DFT results

YTaO4 in P-4m2 by PBEsol -> lowest zone-center optical phonon frequency (negative if imaginary) -159.1 cm⁻¹
W3MnCo4P4 in Pm, +1.6% biaxial strain in the (010) plane, other dimensions held by PBEsol -> net spin moment 0.32 μ_B/atom
ordered Si0.5Ge0.5 in #8, -1.5% uniaxial strain along [100] by GLLB-SC -> calculated direct band gap 0.670 eV
rock-salt SrS in Fm-3m, +1% uniaxial strain along [001] by PET-MAD-S 1.6 (machine-learned potential) -> strain-induced change in total energy 0.951 meV/atom, longitudinal stress in uniaxial tension (+) or compression (−) 1.071 GPa
ordered Cd0.5Zn0.5Se0.75Te0.25 in #8 by r2SCAN -> minimum first-shell coordination distance d_min of Zn 2.491 Å, maximum first-shell bond length around zinc 2.598 Å
MoCoGe in #189 by PET-OMat-S (machine-learned potential) -> K_0 204 GPa
ZrTa2C3 in #164, +1.6% uniaxial strain along [0001] by PET-OMAD-S (machine-learned potential) -> lowest zone-center optical phonon frequency (negative if imaginary) 103.8 cm⁻¹
ordered SnS0.5Te0.25Se0.25 in #6 by r2SCAN (remark: doubtful: it includes the strain energy of another functional's geometry) -> ΔH_f -0.39 eV per atom
HfTi3O8 in Immm by LDA (remark: doubtful: it includes the strain energy of another functional's geometry) -> ΔH_f -3.45 eV per atom
MgCd3Zn3O7 in Cm, +0.8% uniaxial strain along [001] by PBE -> average electron effective mass 0.09 m0
Ni3Al4 in C2/m, -1% uniaxial strain along [010] by LDA -> mean atomic volume 13.4 Å^3/atom
GeSi2O6 in #21, -1.5% biaxial strain in the (001) plane by PBEsol -> calculated E_g 4.58 eV
ordered AlSe0.5S0.5, freestanding sheet by WC -> ΔH_f -0.78 eV per atom
LiCu3In2 in #194 by r2SCAN -> density of states N(E) averaged over approximately E_F ± 0.4 eV 0.356 states/eV per atom
ScZn2Ge in #123 by r2SCAN -> density of states N(E) averaged over approximately E_F ± 0.2 eV 0.258 states/eV per atom, mean Fermi velocity ⟨v_F⟩ 9.111 10⁵ m/s
LiBOTe in #25 by PBEsol -> density of states N(E) averaged over approximately E_F ± 0.2 eV 0.212 states/eV per atom, mean Fermi velocity ⟨v_F⟩ 8.220 10⁵ m/s
BaCa2Ti3O9 in Cmmm by MACE-MPA-0 (machine-learned potential) -> mean atomic volume 12.2 Å^3/atom
CsSnClIBr in #123, -1.2% uniaxial strain along [100] by PBE -> average electron effective mass 0.11 m0
GeS in F-43m by vdW-DF-C09 -> total energy with respect to the NaCl-type structure 413.6 meV/atom
GaP in #166 by PET-OMAD-S (machine-learned potential) -> mean atomic volume 20.1 Å^3/atom; vs experiment: GaP (F-43m): volume = 20.24 Å³/atom (diffraction)
ZrO2 in #62 by revTPSS -> reciprocal of the direction-averaged inverse hole effective mass 2.038 m0
ordered W0.5Mo0.5O3 in #11 by rev-vdW-DF2 -> mean atomic volume 12.7 Å^3/atom
NaLaHf2O6 in #121, on the lattice of NaLaTi2O6 by PBEsol -> average nearest-neighbour interatomic distance 2.053 Å, ⟨d⟩ from the Hf site to its 6 NNs 1.988 Å
CaCdC2O6 in R-3 by PBE0@PBE -> calculated direct band gap 7.161 eV